Computed values

r²SCAN gives GaHfCu$_2$ (P6$_3$/mmc) a transport spin polarisation P$_t$ (negative for minority spin) of 0.00 %, a minimum plasma frequency over all directions of 3.77 eV, a ħω_p (largest principal component) of 4.12 eV, a resistivity–mean free path product of 16.0 10⁻¹⁶ Ω m², a best-axis ρλ product of 14.5 10⁻¹⁶ Ω m² and a product of bulk resistivity and mean free path along the least favourable axis of 16.8 10⁻¹⁶ Ω m².
r²SCAN gives the (100) surface of FeAsS (P21/c) (no spin) a surface formation energy of 1.27 J/m².
r²SCAN predicts that KRbTeO$_4$ (Ama2) has an E$_{form}$ of -1.53 eV atom⁻¹.
PBEsol predicts that InHf$_3$N (041) (Cmcm) has a vacuum work function of 4.28 eV.
r2SCAN+rVV10 gives IrSc$_6$O$_{12}$ (R$\bar{3}$) a net magnetization of 0.00 μ_B/atom.
r2SCAN+rVV10 predicts that Y$_5$Sb$_4$Se (010) (Immm) has a surface formation energy of 0.72 J/m².
r²SCAN predicts that Na5BrCl4 (R-3m) has a bulk modulus B$_0$ of 26 GPa.
r²SCAN gives Mo$_2$ThGe$_2$C (P4/mmm) an elastic shear modulus of 98 GPa and an E-modulus of 250 GPa.
r2SCAN+rVV10, against HSE06's band edges gives a Li interstitial ($\mathrm{Li_{i}}$) in ordered Sb$_2$Se$_{0.75}$S$_{2.25}$ (P$\bar{1}$) a donor ionization energy ΔE$_D$ from the conduction band edge of 0.30 eV, an acceptor level above the VBM of 1.38 eV and a deepest defect level measured from the nearest band edge of 0.30 eV.
r²SCAN predicts that the (11-22) surface of Hf5Sn4 (P63/mcm) (slab: large) has a H adsorption energy (r2SCAN) of -1.22 eV.
r²SCAN predicts that Zr$_2$Hf$_4$C$_5$ (C2/m) has a mass per unit volume of 10.41 g/cm³, an E$_{compound}$ − E$_{competing}$ phases of 3 meV atom⁻¹, a cohesive energy (E$_{coh}$) of 7.85 eV atom⁻¹ and an electronic density of states at the Fermi level N(E$_F$) of 0.22 per eV per atom.
r²SCAN gives Al$_4$Ta$_2$Zr (101) (I4/mmm) a vacuum work function of 4.56 eV.
r²SCAN predicts that LuGe$_2$ (Cmcm) has an E$_{form}$ of -0.59 eV atom⁻¹.
the study of a defect (r2SCAN, against HSE06's band edges, with one trapped carrier's self-interaction removed) gives Sb incorporated on the Te sublattice (SbTe) in BaTe$_2$O$_6$ (Cmcm) a defect formation energy at mid-gap under the most favorable growth conditions of 0.36 eV and a defect formation energy at mid-gap on the lowest-energy site under the most favorable growth conditions of 0.36 eV.
r2SCAN+rVV10 gives Ir4Ge5 (P-4c2) an E$_{form}$ of -0.35 eV atom⁻¹.
r²SCAN predicts that Ni$_2$CoTa (Amm2) has a largest atom-resolved magnetic moment of 0.67 μB, a saturation magnetization of 0.00 T, an absolute DOS spin polarization at E$_F$ of 0.00 % and an E(lowest non-FM order) − E(FM) of -7 meV per magnetic atom.
r²SCAN gives Li2CaHfF8 (I-4) a net magnetization of 0.00 μ_B/atom.
r²SCAN predicts that Ga$_2$CuAsSe$_2$ (001) (I$\bar{4}$m2) (remark: may be polar) has a surface formation energy of 1.14 J/m².
the study of a defect in DD-RSH-CAM (with r2SCAN's lattice and size correction) gives Pd on Ga's site in wurtzite GaN (P63mc) a donor ionisation energy E$_C$ − E$_D$ calculated with DD-RSH-CAM of 2.84 eV, a defect acceptor ionization energy E$_A$ − E$_V$ from DD-RSH-CAM of 2.52 eV and a depth of the deepest CTL from the closest band edge (DD-RSH-CAM functional) of 1.12 eV.
r2SCAN+rVV10 gives magnesium antimonate (MgSb$_2$O$_6$) (P4$_2$/mnm) a computed E$_{gap}$ of 2.16 eV. In the lab, it shows a band gap of 4.05 eV (powder, UV-vis diffuse reflectance).
r²SCAN gives a H interstitial ($\mathrm{H_{i}}$) in Cu$_8$ZrMg$_3$ (P3m1) a H–host binding energy for a single guest atom of -0.09 eV, a partial atomic volume of a single added H atom of 3.7 Å3 and a net cell magnetic moment change ΔM for one added H atom of 0.00 μB.
r²SCAN gives a neutral missing O atom (VO) in calcium oxide (CaO) a vacancy-induced change in total magnetic moment of 0.00 μB.
HSE06 gives AuGe$_2$Si$_{21}$O$_{48}$ (C2) a computed minimum direct band gap of 1.21 eV.
HSE06+D3 gives ZnCu$_2$GeTe$_2$S$_2$ (C2) a net magnetization of 0.00 μ_B/atom.